r2SCAN+U predicts that M'-type lutetium orthotantalate has a cell volume per atom of 11.9 Å^3/atom. Experimentally, it has a volume of 11.92 Å³/atom (diffraction). HSE06 gives FeO₅SbSr (C2/c) a magnetic moment per atom of 0.00 μB per atom. derived from AMSET without the carriers' screening of phonons (r2SCAN's bands fitted to HSE06's, with spin-orbit coupling), and from the phonons' Boltzmann equation (r2SCAN) gives spinel zinc indate (Fd3̄m) an n-type zT_max at 900 K with κ_lat extrapolated from 300 K of 0.045. HSE06 predicts that HgCd2O3 (R-3m) has a calculated E_g^dir of 1.54 eV, a crystallographic density D_x of 8.62 g cm⁻³ and an E_hull (compound itself excluded from the hull) of 11 meV per atom. r2SCAN gives BLuPt₂ (P6₂22) a twice the first moment of the Eliashberg function α²F(ω) in r2SCAN of 167 meV² and a logarithmic average phonon frequency ω_log in r2SCAN of 15.1 meV. r2SCAN predicts that Co₅Ga₆Mn (Immm) has a maximum on-site magnetic moment of 3.36 μB, a μ_0M of 0.00 T, an absolute spin polarisation at the Fermi level of 0.00 % and an energy gain of the FM state over the most stable alternative spin configuration of -17 meV per magnetic atom. r2SCAN predicts that Nb₁₁W₅ (Pm3̄m) has a cell volume per atom of 17.2 Å^3/atom. r2SCAN predicts that Al₂Re (Fddd) (remark: the magnetic order is undecided) has a maximum on-site magnetic moment of 0.40 μB, a μ_0M of 0.14 T, an absolute spin polarisation at the Fermi level of 25 % and an energy gain of the FM state over the most stable alternative spin configuration of 5 meV per magnetic atom.